1. NiTlCl$_3$ [P6$_3$/mmc]: r²SCAN V/N 23.9 Å^3/atom
2. TcBaO$_3$Cl$_3$ [P31c]: r2SCAN+rVV10 V/N 23.2 Å^3/atom
3. C$_4$H$_6$S$_4$ [P-1]: r2SCAN+D4 V/N 13.1 Å^3/atom
4. LiCs$_4$Cl$_5$ [P4/m]: r2SCAN+rVV10 V/N 32.3 Å^3/atom
5. RbBaInThTe5 [Cmc21]: r2SCAN+rVV10 V/N 38.1 Å^3/atom
6. CeBC [C2/m]: r²SCAN V/N 14.4 Å^3/atom
7. Na2CrMoN4 [I-4]: r2SCAN+rVV10 V/N 14.0 Å^3/atom
8. TlLu2AsSe2 [P-3m1]: r²SCAN V/N 26.3 Å^3/atom
9. Ag2CO3 [P1]: PBE+D3 V/N 13.0 Å^3/atom [experiment: Ag2CO3 (P21/m): volume 12.57 Å³/atom (diffraction)]
10. PdFe$_5$N$_4$ [P-4m2]: r²SCAN V/N 11.5 Å^3/atom
11. MnLaBaO$_4$ [I4mm]: r²SCAN V/N 14.5 Å^3/atom
12. AuLi$_2$P [P6$_3$/mmc]: HSEsol V/N 14.9 Å^3/atom